1. hexagonal Hf2GaN (hafnium gallium nitride) (space group P6_3/mmc): r2SCAN calculated bandgap 0.0 eV
2. trigonal Rb2PtC6N6 (space group P-31m): LDA calculated bandgap 5.8 eV
3. rhombohedral ZrInSeS (space group R3m): HSE06 calculated bandgap 0.0 eV
4. In2AsSb (space group Pmc21), (110) surface, 7.7 Å film: HSE06 calculated bandgap 1.3 eV; vs lab value: InAs0.50Sb0.50 (alloy, zinc blende, F-43m): band gap 0.11 eV (film, 5 K, magneto-infrared transmission)
5. Ta5Ru6Cu (space group Immm): r²SCAN+D3(BJ)+SOC calculated bandgap 0.0 eV
6. orthorhombic Y2Cu2O2SeS (space group Imma): GW (G₀W₀@HSE06) calculated bandgap 2.5 eV
7. ZnSe (space group Fm-3m): HISS calculated bandgap 0.0 eV; vs lab value: ZnSe (cubic, F-43m): band gap 2.6 eV
8. tetragonal Nb-W compound Nb4W5 (space group I4/mmm), (100) facet, d_slab = 9.6 Å: HISS calculated bandgap 0.0 eV
9. Pd4Au3Sn2 (space group C2/m), (100) surface, 8.4 Å film: HSE06 calculated bandgap 0.0 eV
10. rhombohedral CaS2C2O6F6 (space group R-3), 2D sheet, layer count 1: HSE06+D3 (remark: doubtful: two programs disagree under rVV10) calculated bandgap 8.5 eV
11. tetragonal GeTe2 (space group I-42d), (110) facet, d_slab = 12.3 Å: HSE06 calculated bandgap 0.0 eV; vs lab value: GeTe2 (cubic): optical gap 0.7 eV (film, annealed at 200 °C, crystallised, some Te-Te bonds, Tauc plot)
12. monoclinic Zn-Ga-Al compound Zn2Ga2Al3 (space group C2/m), (100) facet, d_slab = 5.7 Å: BLYP calculated bandgap 0.0 eV
13. tetragonal Sc2MnGe2 (scandium manganese germanide) (space group P4/mbm), (100) facet, d_slab = 6.5 Å: HISS (remark: not the ground state) calculated bandgap 0.0 eV
14. orthorhombic Mn-Fe-Ni compound MnFe2Ni3 (space group Amm2), (110) facet, d_slab = 6.1 Å: HSE06 calculated bandgap 0.0 eV
15. PtAu5Cu6 (space group Immm): r²SCAN+SOC calculated bandgap 0.0 eV
16. orthorhombic Ca-Cu-Al compound CaCuAl (space group Pnma), (100) facet, d_slab = 14.0 Å: HSE06 calculated bandgap 0.0 eV
17. hexagonal Rh-Sn compound RhSn (space group P6_3/mmc): r²SCAN+SOC calculated bandgap 0.0 eV
18. PdAu3Al4 (space group Cc): BEEF-vdW calculated bandgap 0.0 eV
19. Y3NiIn2Ga3 (space group P-62m), (10-10) surface, 12.3 Å film: HISS calculated bandgap 0.0 eV
20. orthorhombic ThCrS3 (thorium chromium sulfide) (space group Pnma), (001) facet, d_slab = 11.7 Å: HSE06 (remark: not the ground state; doubtful) calculated bandgap 0.3 eV
21. tetragonal Ti-Cr-Ir compound Ti2CrIr (space group P4/mmm): HSE06 calculated bandgap 0.0 eV
22. monoclinic Ba6PtS5 (barium platinum sulfide) (space group C2/m): HSE06 calculated bandgap 3.3 eV
23. hexagonal Ti-In compound Ti2In (space group P6_3/mmc), (11-20) facet, d_slab = 9.4 Å: LDA calculated bandgap 0.0 eV
24. orthorhombic IrNiGe2 (iridium nickel germanide) (space group Pmc2_1), (010) facet, d_slab = 11.9 Å: r2SCAN calculated bandgap 0.0 eV
25. rhombohedral CrS2 (chromium sulfide) (space group R3m), 2D sheet, 3 layers thick: rMGGAC calculated bandgap 0.5 eV
26. monoclinic Ba3Mg3Au6ZnCd2 (space group C2): SG4 calculated bandgap 0.0 eV
27. tetragonal Co-Pt compound Co2Pt (space group I4_1/amd), (001) facet, d_slab = 16.4 Å: N12 calculated bandgap 0.0 eV
28. orthorhombic ordered Cd0.2Hg0.8Te (space group Imm2), (100) facet, d_slab = 9.2 Å: HSE06 calculated bandgap 1.4 eV; vs lab value: bulk Cd0.2Hg0.8Te (alloy, F-43m): band gap 0.15 eV (295 K, standard empirical value)
29. ZrIrCu (space group Cmcm), (100) surface, 6.3 Å film: HSE06 calculated bandgap 0.0 eV
30. monoclinic W-Ag compound W5Ag2 (space group C2/m), (110) facet, d_slab = 13.1 Å: PBEsol calculated bandgap 0.0 eV
31. hexagonal Co-Ni compound Co4Ni3 (space group P6_3/m), (0001) facet, d_slab = 5.9 Å: r2SCAN calculated bandgap 0.0 eV
32. Ni2Co3RuSi4 (space group P2/m): r2SCAN calculated bandgap 0.0 eV